Simulation summary

formula & symmetry & system & lab value & functional & remark & result \\
\hline
trigonal MgZn$_2$S$_3$ (magnesium zinc sulfide) & P3m1 & - & - & MACE-MPA-0 (machine-learned potential) & - & atomic volume 21.2 Å^3/atom \\
cubic Pb$_2$CaMoO$_6$ (lead calcium molybdenum oxide) & Fm-3m & - & - & GGA-PBEsol & - & atomic volume 14.0 Å^3/atom \\
monoclinic HfSe$_2$ (hafnium selenide) & P2$_1$/c & +2% (100) biaxial strain & - & PET-OMAD-S (machine-learned potential) & - & E$_{strained}$ − E$_{unstrained}$ 7.215 meV/atom; average in-plane stress (tensile positive) 2.532 GPa \\
tetragonal Ba$_2$ZrTiO$_6$ (barium zirconium titanium oxide) & P4/mmm & -1% (110) biaxial strain & - & GGA-PBE & doubtful: the result may have an error that comes from the set-up or the analysis & electron band mass 0.65 m₀ \\
Li2TaSbO6 & R-3 & - & - & GGA-PBE & - & compression modulus 147 GPa \\
orthorhombic TiVGe$_4$ (titanium vanadium germanide) & F222 & -0.8% (001) biaxial strain & - & LDA & doubtful & E$_{strained}$ − E$_{unstrained}$ 1.289 meV/atom \\
Zn2InMn3O8 & R-3m & - & - & r²SCAN & - & max. atomic spin moment m$_s$ 3.800 μ_B \\
TaMo3 & Cmmm & - & - & r²SCAN & - & D$_{calc}$ 12.01 g/cm³; average nearest-neighbor distance ⟨d$_{NN}$⟩ 2.723 Å; a 3.184 Å; b 4.541 Å; lattice constant c 8.969 Å; mean Ta-site bond distance (CN = 8) 2.783 Å \\
BN & F-43m & -1% biaxial strain in the (001) plane & unstrained BN (F-43m): electronic permittivity = 4.46 & PBE+D4 & - & lowest optical phonon frequency at Γ (imaginary shown as negative) 1061 cm^-1; orientationally averaged electronic relative permittivity ε$_r$,∞ 4.585 \\
monoclinic KScCd$_2$F$_8$ (potassium scandium cadmium fluoride) & Cm & +1.5% [010] uniaxial strain & - & MACE-MPA-0 (machine-learned potential) & - & E$_{strained}$ − E$_{unstrained}$ 0.983 meV/atom; uniaxial stress (tension positive) 1.115 GPa \\
tetragonal Zn$_3$Ge$_2$ (zinc germanide) & P4/mbm & external pressure of 12 GPa & - & GGA-PBE & - & (V − V$_0$)/V$_0$ -13.66 % \\
hexagonal Ge$_3$P$_4$ & P6$_3$/m & - & - & r²SCAN & - & formation energy 0.26 eV/atom \\
GeBi3SbS7 & P3m1 & - & - & optB88-vdW & - & atomic volume 25.2 Å^3/atom \\
rhombohedral Al$_2$BGaInN$_5$ & R3m & - & - & r²SCAN & - & atomic volume 10.7 Å^3/atom \\
monoclinic PtPdNi$_2$Si$_4$ (platinum palladium nickel silicide) & Pm & - & - & GGA-PBEsol & - & shortest Pt–X distance (X in the first shell) 2.407 Å; longest Pt–neighbour distance in the first coordination sphere 2.832 Å \\
K2SeBr6 & Fm-3m & -0.5% uniaxial strain along [110] & unstrained K2SeBr6 (Fm-3m): volume = 30.91 Å³/atom (diffraction) & LDA & - & atomic volume 29.0 Å^3/atom \\
BiSbSeTe$_2$ & - & atomically thin sheet, under an in-plane biaxial strain of +1% & - & GGA-PBE & doubtful & ionization energy 5.34 eV \\
ScInAlN3 & Cm & -3.6% biaxial strain in the (001) plane, other dimensions held & - & GGA-PBEsol & - & electron band mass 0.47 m₀ \\
rhombohedral Cr$_2$Se$_3$ & R-3 & - & - & WC & doubtful & DOS within ~0.2 eV of E$_F$ 0.185 states/eV per atom; degree of spin polarisation around E$_F$ 98.43 % \\
hexagonal GaKO$_4$Si & P6$_3$ & - & - & r²SCAN & - & formation energy -2.58 eV/atom \\
Al4P3Sb & Cm & - & - & GGA-PBEsol & doubtful & electron band mass 0.32 m₀ \\
monoclinic GeSi$_7$TaW$_3$ & Cm & uniaxially strained by +4.5% along [010], zero transverse strain & - & r²SCAN & doubtful: the average over energy may be far from the value at the Fermi level itself, and can even change the other way & DOS within ~0.4 eV of E$_F$ 0.196 states/eV per atom \\
LiBiI4 & Imma & -1% biaxial strain in the (001) plane & - & GGA-PBE & - & electron band mass 0.39 m₀ \\
wurtzite AlP & P6$_3$mc & - & AlP (F-43m): smallest direct gap = 3.62 eV & GW (G₀W₀@PBE) & - & calculated minimum direct band gap 3.310 eV \\
monoclinic Pb$_3$ZrTi$_2$O$_9$ (lead zirconium titanium oxide) & Pm & -0.5% [010] uniaxial strain & - & HSE & - & calculated minimum direct band gap 3.531 eV \\
tetragonal La$_2$BiAlO$_6$ (lanthanum bismuth aluminum oxide) & P4/mmm & - & - & LDA & - & calculated electronic band gap 0.00 eV \\
monoclinic CdH$_2$O$_4$Sn & Pm & keeping the H$_2$CdGeO$_4$ lattice & - & GGA-PBEsol & - & hole conductivity effective mass (directional harmonic mean) 1.728 m₀ \\
MgZnO2 & R3m & - & - & LDA & doubtful: it includes the strain energy of another functional's geometry & formation energy -2.27 eV/atom \\
tetragonal Sr$_2$LaNbO$_6$ (strontium lanthanum niobium oxide) & P4/mmm & - & - & GGA-PBEsol & - & atomic volume 15.8 Å^3/atom \\
hexagonal Sc$_6$NiTe$_2$ (scandium nickel telluride) & P-62m & -1.6% [11-20] uniaxial strain & - & LDA & - & atomic volume 20.1 Å^3/atom \\
rhombohedral TiAl$_3$O$_6$ (titanium aluminum oxide) & R3 & - & - & MACE-MPA-0 (machine-learned potential) & - & compression modulus 215 GPa \\
ZnGa2S4 & Fd-3m & - & - & PBEsol+D3 & doubtful: it includes the strain energy of another functional's geometry & formation energy -0.89 eV/atom \\